First-principles data

Q: What does r2SCAN+rVV10 give for ZnTiN2 (space group Pna2_1)?
A: The density is 4.94 g/cm³, the energy above competing phases is -40 meV/atom and the cohesive energy is 5.15 eV/atom.

Q: What does HSE06 give for Cs2AgF4 (space group Cmce)?
A: The calculated least direct gap is 2.88 eV.

Q: What does r2SCAN give for CoNi3H6 (space group P1)?
A: The bulk modulus is 99 GPa.

Q: What does r2SCAN give for the (102) surface of FeNiB2 (space group P21/m)?
A: The work function is 4.89 eV.

Q: What does isotropic Eliashberg theory in r2SCAN give for Nb2CN (space group P6_3/mmc) (spin-orbit: if heavy)?
A: The superconducting temperature by isotropic Eliashberg theory in r2SCAN, with any correction for spin-orbit coupling is 7.1 K.

Task: estimate the HSE06 result for HfSnO4 (space group P2_1/c).
Answer: calculated least direct gap 4.40 eV and calculated band gap with spin-orbit coupling 4.39 eV

Task: estimate the r2SCAN's bands fitted to HSE06's (with spin-orbit coupling) result for BiSiTe3 (space group R-3) (temperature: 900, bands: hse06, carriers: holes, doping: 19).
Answer: band gap of the bands used, in HSE06 with spin-orbit coupling 0.39 eV

Task: estimate the r2SCAN result for the (011) surface of LiPtRhO4 (space group Imma) (remark: may be polar).
Answer: surface energy 1.57 J/m2

Q: What does r2SCAN give for a (100)-oriented BeSiB2O6 surface (space group Fdd2)?
A: The surface energy is 1.13 J/m2.

Task: estimate the r2SCAN+rVV10 result for CdPb2O (space group I4/mmm).
Answer: bulk modulus 67 GPa

Q: What does HSE06 give for Bi2SnTe4 (space group R-3m)?
A: The calculated least direct gap is 0.84 eV.

Task: estimate the r2SCAN+U with independent particles and r2SCAN+U's gap, at long wavelengths result for Sm2CuFeO6 (space group P2_1/c).
Answer: long-wave birefringence by independent particles 0.182 and long-wave refractive index by independent particles 3.23

Task: estimate the r2SCAN+rVV10 result for Hg3Cd2ZnP12 (space group C222_1).
Answer: energy of formation -0.08 eV/atom

Task: estimate the rev-vdW-DF2 result for ZrMo6O20 (space group P-1).
Answer: volume 14.8 Å³/atom

Q: What does DD-RSH-CAM with spin-orbit coupling give for HgV2O6 (space group Cmce)?
A: The calculated band gap is 4.88 eV.

Q: What does r2SCANh give for LiCu5Ta2Te8 (space group P-4m2)?
A: The energy of formation is -0.41 eV/atom.

Q: What does r2SCAN give for Ti5Ge2N8 (space group R-3m)?
A: The energy of formation is -1.28 eV/atom.

Q: What does HSE06 give for Mg2Cd2Te3Se (space group C2)?
A: The calculated band gap is 2.32 eV.

Q: What does r2SCAN+rVV10 give for ScBr2Cl (space group C2/m)?
A: The shear modulus is 13 GPa and the Young's modulus is 33 GPa.

Q: What does r2SCAN give for Cu2HgTiTe4 (space group P-42m)?
A: The energy of formation is -0.43 eV/atom.

Q: What does anisotropic Eliashberg theory in r2SCAN give for Sc5O4 (space group P-3m1)?
A: The superconducting temperature by anisotropic Eliashberg theory in r2SCAN is 12.3 K.

Task: estimate the Boltzmann equation in r2SCAN, with Co's mass set to 27 result for spinel MgCo2O4 (temperature: 300, mass of: Co, mass: 27.0).
Answer: mean lattice thermal conductivity at 300 K by the Boltzmann equation in r2SCAN, with one element's mass changed 60.72 W/(m K), lattice thermal conductivity in its best direction at 300 K by the Boltzmann equation in r2SCAN, with one element's mass changed 60.72 W/(m K), lattice thermal conductivity in its worst direction at 300 K by the Boltzmann equation in r2SCAN, with one element's mass changed 60.72 W/(m K), ratio of the best direction's lattice thermal conductivity to the worst's at 300 K by the Boltzmann equation in r2SCAN, with one element's mass changed 1.00, mean lattice thermal conductivity with one isotope of each element at 300 K by the Boltzmann equation in r2SCAN, with one element's mass changed 61.85 W/(m K) and mean width of the phonons, as a share of their frequency, at 300 K by the Boltzmann equation in r2SCAN, with one element's mass changed 0.40 %

Q: What does r2SCAN give for Pt3AuInBi2Te (space group P3m1)?
A: The shear modulus is 24 GPa and the Young's modulus is 68 GPa.

Task: estimate the HSE06 result for GeAsP (space group Pbam).
Answer: energy of formation -0.06 eV/atom

Task: estimate the r2SCAN result for a (001)-oriented CsTlBa2V2O8 surface (space group P2_1).
Answer: surface energy 0.47 J/m2

Q: What does r2SCAN give for Sc2O3 (space group Pna2_1)?
A: The volume is 12.3 Å³/atom.
Experiment gives Sc2O3 (Ia-3) a volume of 11.92 Å³/atom (diffraction).

Task: estimate the Meep, on r2SCAN+rVV10 with the gap of HSE06 result for LiCdSb (space group F-43m).
Answer: wire-grid extinction ratio at 365 nm 37.2 dB and wire-grid transmittance at 365 nm 60 %

Q: What does HISS give for YCuSeS (space group P3m1)?
A: The calculated band gap by HISS is 2.48 eV and the calculated excess of the least direct gap over the band gap by HISS is 0.80 eV.

Task: estimate the r2SCAN, of the electrons alone, at long wavelengths result for ordered Ga0.75Al0.25N (space group Cm).
Answer: birefringence 0.035 and refractive index 2.251

Q: What does HSE06 give for Cu2HgZn2Si2Te8 (space group P-4)?
A: The energy of formation is -0.30 eV/atom.

Q: What does r2SCAN+rVV10 give for La8Mg2P3S6 (space group R-3m)?
A: The shear modulus is 46 GPa and the Young's modulus is 116 GPa.

Task: estimate the r2SCAN result for SrPd2Au4 (space group I4/mmm).
Answer: ratio of the second-greatest to the greatest of the three principal plasma energies 1, share of sunlight that a flat surface absorbs 41 % and redness a* less yellowness b* 0.0